PBEsol predicts that tetragonal ZrO$_{2}$ has a lattice parameter a of 3.584 Å, a lattice parameter c of 5.177 Å, a ρ of 6.152 g/cm^3, an average distance from each atom to its closest neighbor of 2.074 Å and an average distance between Zr and its 4 nearest neighbours of 2.074 Å. Experimentally, ZrO2 (P42/nmc) has a = 3.592, c = 5.179 Å (diffraction) and a density of 6.1 g/cm³ (tetragonal). PBE predicts that LaYTa$_{2}$O$_{8}$ (space group P2) has a lattice parameter a of 5.246 Å, a unit cell dimension b of 5.668 Å and a lattice parameter c of 5.426 Å.